Computed values

Q: What does TM give for Au₂AgSn (I4̄m2)?
A: The calculated bandgap energy is 0.00 eV.

Q: What does LAK give for TiRu₂PtAl₂ (Cmmm)?
A: The calculated bandgap energy is 0.00 eV.

Q: What does r²SCAN+rVV10 give for Lu₂CoNi₃ (R3̄m)?
A: The calculated bandgap energy is 0.00 eV.

Task: estimate the HSE06+D3(BJ) result for At₂I (C2).
Answer: calculated bandgap energy 1.43 eV

Q: What does HSE06 give for tin carbide (SnC) (P6₃mc)?
A: The calculated bandgap energy is 1.70 eV.

Task: estimate the HSE06 result for Ba₂FeO₂F₂ (I4/mmm) (at the lattice parameters of Sr₂FeO₂F₂) (remark: doubtful).
Answer: calculated bandgap energy 1.72 eV

Q: What does DD-RSH-CAM give for Mg₂Zn₃CdS₂Se₄ (P1) (-4.5% biaxial strain in (100), no Poisson relaxation)?
A: The calculated bandgap energy is 3.73 eV.

Q: What does TASK give for Cs2ZrSe3 (Cmcm)?
A: The calculated bandgap energy is 2.38 eV.

Q: What does LDA give for Nb₅In (P4/mmm) (+3.6% (001) biaxial strain)?
A: The calculated bandgap energy is 0.00 eV.

Q: What does PBEsol give for D03 Mg₃La?
A: The calculated bandgap energy is 0.00 eV.
Experimentally, it has a band gap of 0 eV (a metal, no gap).

Q: What does HSE06 give for Ca₃SiO (Imma) (-1% (001) biaxial strain)?
A: The calculated bandgap energy is 0.53 eV.
In the lab, unstrained Ca3SiO (Imma) shows a band gap of 0.87 eV (powder, diffuse reflectance).

Q: What does HSE06 give for SrSnTe₂ (R3̄m)?
A: The calculated bandgap energy is 1.68 eV.

Task: estimate the HSE06 result for SrCaZn (P4/nmm).
Answer: calculated bandgap energy 0.00 eV

Q: What does HSE12 give for TiPdSn (P6₃/mmc)?
A: The calculated bandgap energy is 0.00 eV.

Task: estimate the SCAN+rVV10 result for LiInSi₂O₆ (C222).
Answer: calculated bandgap energy 3.92 eV

Q: What does WC+SOC give for anti-NiAs-type niobium mononitride (-1.5% axial strain in the [11̄00] direction)?
A: The calculated bandgap energy is 0.00 eV.
As measured, unstrained NbN (Fm-3m) has a band gap of 0 eV (a metal, no gap).